Computed values

Co2PdPt5 (space group I4/mmm, #139) (+2.4% uniaxial strain along [001]) was studied in DFT-HSE06, where its calculated band gap equals 0.00 eV.
Within DFT-HSE06, W3TiRh2 (space group Fmm2) is found to have a calculated band gap of 0.00 eV.
Sn2Si3Se6 (space group C2) was studied in HSE03, where its calculated band gap equals 0.00 eV.
rhombohedral Ba2BiSbO6 was studied in mBJ, where its calculated band gap equals 2.71 eV.
Within r2SCAN+D3(BJ), YHgNS (space group R-3m) is found to have a calculated band gap of 0.31 eV.
InGaZnO4 (space group R3m, #160) (+3% shear strain between [0001] and [11-20]) was studied in GW (G0W0@r2SCAN), where its calculated band gap equals 3.09 eV. In the lab, unstrained InGaZnO4 (R-3m) shows a band gap of 3.27 eV (powder, optical gap).
V4MoC4 (space group I4/m, #87) was studied in HSEsol+SOC, where its calculated band gap equals 0.00 eV.
Within PBE0, ordered Cd0.75Zn0.25S0.75Te0.25 (space group P3m1, #156) (-3% biaxial strain in the (0001) plane) is found to have a calculated band gap of 1.04 eV.
BiSbS2O6F2 (space group Pm, #6) was studied in DFT-PBEsol, where its calculated band gap equals 3.22 eV.
Li2GeSTe2 (space group P3m1) was studied in DFT-PBEsol, where its calculated band gap equals 0.00 eV.
MgLu3N (space group Pm-3m, #221) was studied in WC, where its calculated band gap equals 0.00 eV.
ScGaCO (space group R-3m, #166) was studied in DFT-HSE06, where its calculated band gap equals 1.39 eV.